DFT results

CsKFCl (P4/mmm, No. 123) was studied in DFT-PBEsol (remark: doubtful), where its directionally averaged hole effective mass (harmonic mean) equals 2.096 m₀.
Ti<sub>2</sub>CN (P4/mmm, No. 123) (uniaxial strain ε = +0.8% along [100]) was studied in DFT-PBEsol, where its DOS within ~0.2 eV of E<sub>F</sub> equals 0.310 states/eV per atom, its mean Fermi speed equals 6.065 10⁵ m/s, its total energy per atom referenced to zero strain equals 0.914 meV per atom and its uniaxial stress (tension positive) equals 3.935 GPa.
Within PET-OMAD-S+D3(BJ) (machine-learned potential), Ti<sub>4</sub>AlN<sub>3</sub> (P6<sub>3</sub>/mmc, No. 194) (biaxially strained by +1% in the (0001) plane) is found to have a total energy per atom referenced to zero strain of 2.531 meV per atom and a mean in-plane stress σ<sub>∥</sub> (positive = tensile) of 3.721 GPa.
Within vdW-DF-cx, ZrTa<sub>2</sub>Nb<sub>3</sub>N<sub>6</sub> (Cm, No. 8) (uniaxial strain ε = +1.5% along [001]) is found to have a calculated bandgap energy of 0.00 eV.
Within r2SCAN+D3(BJ), In<sub>2</sub>GaP<sub>2</sub>As (P3m1, No. 156) is found to have a calculated E<sub>g</sub> (direct) of 0.863 eV.
TaVS<sub>5</sub> (Amm2, No. 38) (at the lattice parameters of TaNbS<sub>5</sub>) was studied in DFT-PBEsol, where its DOS within ~0.2 eV of E<sub>F</sub> equals 0.671 states/eV per atom, its DOS spin polarization near E<sub>F</sub> equals 31.22 % and its largest on-site spin moment equals 0.829 Bohr magnetons.
Ga<sub>3</sub>LuO<sub>6</sub> (Cm, No. 8) was studied in MACE-MPA-0 (machine-learned potential) (remark: without LO-TO splitting), where its highest optical phonon frequency at Γ equals 691 cm⁻¹.
HfMoN<sub>2</sub> (P-6m2, No. 187) (biaxially strained by +1.6% in the (10-10) plane) was studied in DFT-PBEsol, where its calculated bandgap energy equals 0.00 eV.
Hf<sub>2</sub>Sn<sub>2</sub>PtTe<sub>10</sub> (P3m1, No. 156) was studied in SCAN, where its DOS within ~0.4 eV of E<sub>F</sub> equals 0.335 states/eV per atom.
IrCuF<sub>8</sub> (Imm2, No. 44) was studied in DFT-PBEsol, where its net magnetization equals 0.20 μ_B/atom.
WNb2ReS8 (P-6m2) was studied in revTPSS, where its DOS within ~0.4 eV of E<sub>F</sub> equals 0.509 states/eV per atom.
rutile SnO<sub>2</sub> (uniaxial strain ε = +1.5% along [001]) was studied in rigid-ion Morse (force field), where its cell volume per atom equals 12.0 Å³ per atom. As measured, unstrained SnO2 (P42/mnm) has a volume of 11.91 Å³/atom (diffraction).
tetragonal BaTiO<sub>3</sub> (biaxially strained by +0.8% in the (100) plane) was studied in r2SCAN+D3(BJ), where its lowest zone-centre optic mode frequency (negative when imaginary) equals -165.8 cm⁻¹.
Within non-SCC DFTB+LJ (tight binding), a sheet of MoS2 (-0.8% uniaxial strain in its plane, at right angles to a shortest lattice vector) is found to have a total energy per atom referenced to zero strain of 0.864 meV per atom and a 2D uniaxial stress σ (positive in tension) of -1.099 N/m.
cubic CsPbBr<sub>3</sub> was studied in GW (G₀W₀@LDA), where its calculated bandgap energy equals 2.63 eV.
A free-standing 2D crystal of CuTe<sub>2</sub>Cl (biaxial strain ε<sub>∥</sub> = +1.2%) was studied in HSE06+D3(BJ), where its calculated bandgap energy equals 1.94 eV.
Within DFT-PBEsol, gamma-Ni (AFM, alternating (001) planes) is found to have a cell volume per atom of 10.4 Å³ per atom. When Ni (Fm-3m) is measured, the volume is 10.94 Å³/atom (293 K, diffraction).
Within DFT (LDA), WS2 (P63/mmc) (remark: without LO-TO splitting) is found to have a highest optical phonon frequency at Γ of 443 cm⁻¹. When it is measured, the highest zone-centre phonon is 438 cm⁻¹ (at 300 K, by infrared reflectance, on a pressed pellet).
Within DFT-PBE, LuNd2Ni3Si6 (Cmmm) is found to have an E<sub>f</sub> of -0.57 eV atom⁻¹.
Cr<sub>3</sub>Fe<sub>3</sub>Sn<sub>2</sub> (P-6m2, No. 187) was studied in PET-OMat-S (machine-learned potential), where its bulk modulus B<sub>0</sub> equals 119 GPa.
Within rVV10, NbWTa<sub>2</sub>S<sub>3</sub>Te<sub>3</sub>Se<sub>2</sub> (P3m1, No. 156) (-3% biaxial strain parallel to (0001), zero out-of-plane strain) is found to have a DOS within ~0.4 eV of E<sub>F</sub> of 0.691 states/eV per atom and a mean in-plane stress σ<sub>∥</sub> (positive = tensile) of -5.490 GPa.
Pb<sub>3</sub>SiS (P3m1, No. 156) (at a pressure of 2 GPa) was studied in DFT-PBEsol, where its cell volume per atom equals 25.8 Å³ per atom.
Within mBJ, Al<sub>2</sub>BN<sub>3</sub> (P3m1, No. 156) (at a pressure of 6 GPa) is found to have a CBM effective mass of 0.41 m₀.
Ti<sub>3</sub>Ru<sub>5</sub> (Im-3m, No. 229) was studied in SevenNet-l3i5 (machine-learned potential), where its speed of sound (longitudinal, polycrystalline) equals 6.067 km s⁻¹, its polycrystalline transverse sound velocity equals 2.707 km s⁻¹ and its Θ<sub>D</sub> (elastic) equals 372.5 K.